First-principles data

Calculations on rhombohedral Al4NPAs2 [R3m] with GFN1-xTB (tight binding) yield an incompressibility of 72 GPa.

Calculations on alpha-CuInSe2 with PBEsol yield a volume per atom of 24.1 Å³ per atom. Measurements on it find a volume of 24.26 Å³/atom (diffraction).

With SCAN, we obtain for trigonal Al3PAs2 [P3m1] a theoretical Eg^dir of 2.559 eV.

With LDA, we obtain for tetragonal NiSiF6 [P4/mmm] a volume per atom of 13.5 Å³ per atom.

With LDA, we obtain for tetragonal InLiO [P4/mmm] a lowest Γ-point phonon frequency excluding acoustic modes (imaginary reported as negative) of 82.35 cm^-1.

Calculations on zinc-blende ZnO (-3% uniaxial strain along [111]) with PET-OMat-S (machine-learned potential) yield an E_strain of 5.582 meV/atom and an axial stress under uniaxial loading (tensile positive) of -4.729 GPa.

Calculations on ZnTe [P63mc] (+1% uniaxial strain along [0001], other dimensions held) with PBEsol yield an E_strain of 0.586 meV/atom and an axial stress under uniaxial loading (tensile positive) of 0.963 GPa.

With rigid-ion Morse (force field), we obtain for orthorhombic ordered Sn0.5Si0.5O2 [F222] (-3% biaxial strain in the (001) plane) an E_strain of 7.387 meV/atom and a mean in-plane stress (negative in compression) of -2.184 GPa.

Calculations on orthorhombic Ba2TiSnO6 [Pmm2] (+1% biaxial strain in the (010) plane, other dimensions held) with PET-OMat-S (machine-learned potential) yield an E_strain of 2.367 meV/atom and a mean in-plane stress (negative in compression) of 2.621 GPa.

Calculations on InAlN2 [P3m1] (on the lattice of InGaN2) with PBEsol (remark: without LO-TO splitting) yield an ω_max(Γ) of 720 cm^-1.

With PBE0, we obtain for Si3Ge5 [Cm] (+1.5% biaxial strain in the (001) plane) a theoretical VBM–CBM gap of 1.33 eV.

Calculations on quadruple perovskite ErMn4Cu3O12 with PBE+U yield a volume per atom of 10.2 Å³ per atom.

Calculations on orthorhombic ordered Ti0.5Zr0.5O2 [Cmmm] with PBEsol yield a theoretical VBM–CBM gap of 2.11 eV. Experiment gives Ti0.5Zr0.5O2 (alloy, Pbcn) a band gap of 3.65 eV (diffuse reflectance at room temperature).

Calculations on orthorhombic Fe3Co3Pt2 [Pmmm] (+2.25% uniaxial strain along [100]) with MACE-MPA-0 (machine-learned potential) yield a volume per atom of 12.8 Å³ per atom.

With PBE, we obtain for orthorhombic CrTaO4 [Cmmm] (-1% biaxial strain in the (001) plane) (remark: without LO-TO splitting) an ω_max(Γ) of 784 cm^-1.

With PET-OMat-S+D3(BJ) (machine-learned potential), we obtain for rhombohedral CdCl2 [R-3m] (-1.5% biaxial strain in the (0001) plane) an E_strain of 2.398 meV/atom and a mean in-plane stress (negative in compression) of -1.039 GPa.